DFT results

crystal & symmetry & system & functional & V/N [Å³/atom] & experiment \\
\hline
Zr10Al3Sn3 & P-62m & - & PBE & 22.0 & - \\
Co3PtGeSi3 & Pm & - & PBEsol & 12.6 & - \\
boron carbide (B$_{13}$C$_{2}$) & - & at 8 gigapascals & PBEsol & 7.1 & - \\
LaNaS$_{2}$ & I4$_{1}$/amd, tetragonal & - & SevenNet-l3i5+D3(BJ) (machine-learned potential) & 24.5 & - \\
Lu$_{4}$AsPSe$_{3}$ & P$\bar{6}$m2, hexagonal & - & PET-MAD-S 1.6 (machine-learned potential) & 25.7 & - \\
ZnAgNaO$_{2}$ & I4mm, tetragonal & at 7.5 gigapascals & PBEsol & 12.9 & - \\
ordered Ga$_{0.5}$Al$_{0.5}$As$_{0.5}$Sb$_{0.5}$ & R3m, rhombohedral & - & PBEsol & 26.0 & - \\
Al$_{2}$W & P6$_{3}$/mmc, hexagonal & - & PBEsol & 17.6 & - \\
Pb5S4Se & I-4m2 & - & PET-OMat-S (machine-learned potential) & 37.2 & - \\
SiSe2 & I-42d & - & PBEsol & 25.4 & SiSe2 (Ibam): volume = 28.25 Å³/atom (diffraction) \\
ordered Ga$_{0.5}$Al$_{0.5}$N & Pm, monoclinic & - & MACE-MPA-0+D3(BJ) (machine-learned potential) & 10.9 & - \\
InAu$_{2}$ & Amm2, orthorhombic & +1.5% (001) biaxial strain & PBE & 20.2 & - \\
Ti$_{2}$SnSrSe$_{6}$ & P4/mmm, tetragonal & at 4.5 gigapascals & PBE & 23.6 & - \\
rutile-type NiF$_{2}$ & - & - & PBE+U & 11.3 & volume = 11.11 Å³/atom (diffraction) \\
ordered Mg$_{0.5}$Zn$_{0.5}$Se$_{0.5}$Te$_{0.5}$ & Pmm2, orthorhombic & +1.5% (001) biaxial strain & PBEsol & 27.5 & - \\
K & Im$\bar{3}$m, cubic & - & PBE+D4 & 70.5 & volume = 75.62 Å³/atom (diffraction) \\
Cu5AgSn2 & Pmm2 & - & MACE-MPA-0 (machine-learned potential) & 15.3 & - \\
berndtite (SnS$_{2}$) & P$\bar{3}$m1, trigonal & - & SevenNet-0+D3(BJ) (machine-learned potential) & 22.7 & - \\
OsMnVHf & F$\bar{4}$3m, cubic & - & PBE+rVV10L & 14.6 & - \\
HfZr2Nb2N5 & R3m & +1.6% biaxial strain in the (0001) plane & r2SCAN & 11.6 & - \\
Li$_{4}$GeO$_{4}$ & P$\bar{1}$, triclinic & - & PET-OMat-S (machine-learned potential) & 10.1 & Li4GeO4 (Cmcm): volume = 9.60 Å³/atom (diffraction) \\
TiSn$_{3}$S$_{4}$Se$_{4}$ & P$\bar{3}$m1, trigonal & - & rev-vdW-DF2 & 23.7 & - \\
rock-salt TiN & Fm$\bar{3}$m, cubic & +0.75% (001) biaxial strain & r2SCAN+rVV10 & 9.5 & unstrained TiN (Fm-3m): volume = 9.51 Å³/atom (diffraction) \\
α-GaN & - & - & GFN1-xTB (tight binding) & 13.0 & volume = 11.52 Å³/atom (diffraction) \\
WTaCN & R3m, rhombohedral & - & PET-MAD-S 1.6 (machine-learned potential) & 10.8 & - \\
NiFe$_{7}$ & Im$\bar{3}$m, cubic & uniaxial strain ε = +1.5% along [110] & EAM (force field) & 11.8 & - \\
Sn$_{2}$TiS$_{2}$Se$_{4}$ & P3m1, trigonal & uniaxial strain ε = +1% along [11$\bar{2}$0] & CHGNet 0.3.0+D3(BJ) (machine-learned potential) & 22.3 & - \\
ScYBN$_{3}$ & Imm2, orthorhombic & - & r2SCAN & 11.9 & - \\
CuNi4GaSe8 & F-43m & +0.75% biaxial strain in the (110) plane & MACE-MPA-0 (machine-learned potential) & 19.4 & - \\
NiCoGe$_{2}$ & Pmc2$_{1}$, orthorhombic & +1% (100) biaxial strain & CHGNet 0.3.0 (machine-learned potential) & 13.5 & - \\
orthorhombic SnAg$_{8}$Se$_{6}$ & - & - & r2SCAN & 23.2 & volume = 22.80 Å³/atom (diffraction) \\
ordered In$_{0.5}$Ga$_{0.5}$P & P3m1, trigonal & - & PBE+D3(BJ) & 23.0 & - \\